DFT results

Formula; Space group; Functional; Remark; Result; expt.
hexagonal Ba₃PdS₅; P6₃/mcm; r²SCAN+rVV10; -; "maximum on-site magnetic moment 0.43 μ_B; volume magnetization μ0M 0.05 T; abs(P(EF)) 19 %; E(lowest non-FM order) − E(FM) 3 meV per magnetic atom"; -
rhombohedral CeNPZn; R3̄m; r²SCAN+rVV10; -; "volumetric mass density 6.11 g/cm³; cohesive energy 4.79 eV/atom"; -
hexagonal cadmium telluride; P6₄22; PBE; -; net magnetic moment μ 0.0 μB per atom; -
monoclinic CuP₃Si₂; Cc; r2SCAN; -; "volumetric mass density 3.30 g/cm³; formation energy ΔEcp relative to the most competing phases -89 meV/atom; cohesive energy 4.18 eV/atom"; -
monoclinic La₂Se₁₁Y₄; Pm; r2SCAN; -; ΔHf -2.0 eV/atom; -
tetragonal Br₂H₄N; I4mm; r²SCAN+rVV10; -; volume 17 A^3/atom; -
monoclinic germanium(IV) chloride; P2₁/c; r²SCAN+D4; -; "volumetric mass density 2.43 g/cm³; formation energy ΔEcp relative to the most competing phases -339 meV/atom"; -
triclinic Br₇PdSi; P1̄; r²SCAN+rVV10; -; formation energy ΔEcp relative to the most competing phases 29 meV/atom; -
Na7Lu7Cd2O16; P222; a fit to the RPA's screening (on r²SCAN's bands); -; screening parameter 1.40 Å⁻¹; -
cubic zirconium(IV) nitride; Fd3̄m; PBE; -; net magnetic moment μ 0.0 μB per atom; -
LaSCl; P21/c; r2SCAN; -; net magnetic moment μ 0.0 μB per atom; -
monoclinic Ag₂Li₄Sn; C2/m; r²SCAN+rVV10; -; theoretical E_gap 0.0 eV; -
monoclinic H₂MnO₅P₂; C2; r²SCAN+U; -; "volumetric mass density 2.10 g/cm³; formation energy ΔEcp relative to the most competing phases 46 meV/atom"; -
monoclinic silicon pyrophosphate; P2₁/c; r2SCAN; -; ΔHf -2.4 eV/atom; -
monoclinic lithium yttrium iodide; C2; r2SCAN; -; volume 34 A^3/atom; -
sarcopside iron(II) phosphate; -; r²SCAN+U; -; volume 12 A^3/atom; volume = 11.48 Å³/atom (10 K, diffraction)
tetragonal Br₆Cs₂MnTi; P4/mmm; r²SCAN+U+rVV10; -; theoretical E_gap 1.9 eV; -
monoclinic Al₂LiRbSe₄; P2₁/m; HSEsol; -; theoretical E_gap 2.9 eV; -
Mg2NCl; R3m; HSE06; -; theoretical E_gap 3.2 eV; -
monoclinic O₄PdW; C2/c; r2SCAN; -; theoretical E_gap 1.0 eV; -
orthorhombic CoNa₂O₃; Cmc2₁; r²SCAN+U; -; volumetric mass density 3.02 g/cm³; -
tetragonal Ge₂HoRu₄V₂; P4/mmm; PBE; 4f moments left out; net magnetic moment μ 0.0 μB per atom; -
orthorhombic NbTi₂Zr; Pmmn; PBE; -; volume 19 A^3/atom; -
tetragonal BrCo₂Na₅S₄; I4mm; r2SCAN; -; ΔHf -1.1 eV/atom; -